Calculated properties

NaCaIn4 (P-6m2) / r2SCAN meta-GGA / net moment: 0.00 μB/atom
MgSb2Sn (I-42d) / DD-RSH-CAM with spin-orbit coupling / theoretical band gap: 0.92 eV
AlCuP2S6 (R3) / the Bethe-Salpeter equation for an X-ray absorption spectrum (on r2SCAN's bands) (remark: at one of S's 2 sites) / cross-section at the first peak of the S K edge by the Bethe-Salpeter equation: 0.31 Mb
AlO6SbTh (P312) / HSE06 hybrid DFT / net moment: 0.00 μB/atom
Hf2Pd3Zn (P4mm) / r2SCAN meta-GGA / net moment: 0.00 μB/atom
titanium tin carbide MAX phase / r2SCAN, from the optical spectrum / plasma energy of the free electrons: 4.63 eV
SbSe3Sn (R3m) / r2SCAN+rVV10, harmonic / lowest optical phonon at Γ (negative if imaginary) by r2SCAN: 48 cm⁻¹ / highest phonon at Γ without the LO shift by r2SCAN: 211 cm⁻¹ / lowest phonon among the waves that double the cell (negative if imaginary) by r2SCAN: 18 cm⁻¹ / top of the phonon spectrum by r2SCAN: 211 cm⁻¹ / mean phonon frequency by r2SCAN: 106 cm⁻¹ / ratio of the lowest phonon gap's upper edge to its lower (1 if there is no gap) by r2SCAN: 1.07
monazite-type yttrium phosphate / HSE06 hybrid DFT / theoretical least direct gap: 7.68 eV; vs expt.: YPO4 (I41/amd): optical gap 8.55 eV (powder, 7 K, exciton peak in VUV luminescence excitation spectrum)
Rb2Te3 (Pnma) / HSE06 hybrid DFT / lattice thermal conductivity in its best direction at 300 K by the Boltzmann equation in HSE06: 0.35 W/(m K) / rise in the lattice thermal conductivity in HSE06 at 300 K with one isotope of each element: 0.5 %
AsK2Na (P63/mmc) / r2SCAN meta-GGA / density: 2.27 g/cm³ / energy above competing phases: -21 meV/atom / cohesive energy: 1.93 eV/atom
GeIrSc (P-62m) / r2SCAN meta-GGA / density: 10.46 g/cm³ / energy above competing phases: 6 meV/atom / cohesive energy: 6.04 eV/atom / states at Fermi level: 0.28 per eV per atom
NbO7Sb3 (P-1), (1-11) facet / r2SCAN+rVV10 / surface energy: 0.52 J/m2
BiLi5S4 (P2/m), temperature: 900, bands: hse06, carriers: electrons, doping: 19 / strained cells' stresses (r2SCAN) / longitudinal modulus, as AMSET was given it: 82 GPa
Dy5Mg2 (I4/mmm) / DFT (PBEsol) / volume: 27.8 Å³/atom
Co4CuTi3 (P4/mmm) / r2SCAN meta-GGA / volume: 12.7 Å³/atom
Cd2GeS4 (I-42m), temperature: 300, mass of: Cd, mass: 200.6 / Boltzmann equation in r2SCAN, with Cd's mass set to 200.6 / share of the lattice thermal conductivity that is tunnelling between modes at 300 K by the Boltzmann equation in r2SCAN, with one element's mass changed: 1.38 % / share of the heat-carrying phonons' scattering that is by four-phonon collisions at 300 K by the Boltzmann equation in r2SCAN, with one element's mass changed: 17.6 % / free path beyond which half of the heat is carried at 300 K by the Boltzmann equation in r2SCAN, with one element's mass changed: 137.0 nm / lattice thermal conductivity along a at 300 K by the Boltzmann equation in r2SCAN, with one element's mass changed: 3.31 W/(m K) / lattice thermal conductivity along b at 300 K by the Boltzmann equation in r2SCAN, with one element's mass changed: 3.31 W/(m K) / lattice thermal conductivity along c at 300 K by the Boltzmann equation in r2SCAN, with one element's mass changed: 4.43 W/(m K)
Ca2InN4Sb (Pmn21), (110) facet / r2SCAN meta-GGA / surface energy: 0.93 J/m2
AuPb3 (I-42m) / DFT (PBEsol) / shear modulus: 13 GPa / Young's modulus: 37 GPa
ReTe2 (rhenium ditelluride) (P-1) / r2SCAN+rVV10 / lattice thermal conductivity in its best direction at 300 K by the Boltzmann equation in r2SCAN: 23.44 W/(m K)
Ag2MgSiS4 (I-42m) / r2SCAN meta-GGA / lattice thermal conductivity in its best direction at 300 K by the Boltzmann equation in r2SCAN: 1.38 W/(m K)
Y3SbO7 (Cmcm) / HSE06 hybrid DFT / theoretical band gap: 4.86 eV
NiPdTe (Pnma) / G0W0@r2SCAN / lifetime of electrons at 2 eV by G0W0: 7.2 fs / inelastic mean free path of electrons at 2 eV by G0W0: 3.7 nm / inelastic mean free path of electrons at 5 eV by G0W0: 1.6 nm / lifetime of holes at 2 eV by G0W0: 3.8 fs / inelastic mean free path of holes at 2 eV by G0W0: 0.4 nm
Mg2OsY3 (Cmmm), (110) facet / r2SCAN meta-GGA / surface energy: 1.09 J/m2
CuP3Sr2Zn2 (P63/mmc) / Boltzmann equation in the hybrid HSE06 / share of the lattice thermal conductivity that is tunnelling between modes at 300 K by the Boltzmann equation in HSE06: 3.58 % / ratio of the best direction's lattice thermal conductivity to the worst's at 300 K by the Boltzmann equation in HSE06: 1.76 / lattice thermal conductivity in its worst direction at 300 K by the Boltzmann equation in HSE06: 3.69 W/(m K) / mean width of the phonons, as a share of their frequency, at 300 K by the Boltzmann equation in HSE06: 1.90 % / mean lattice thermal conductivity in HSE06 at 300 K: 5.57 W/(m K)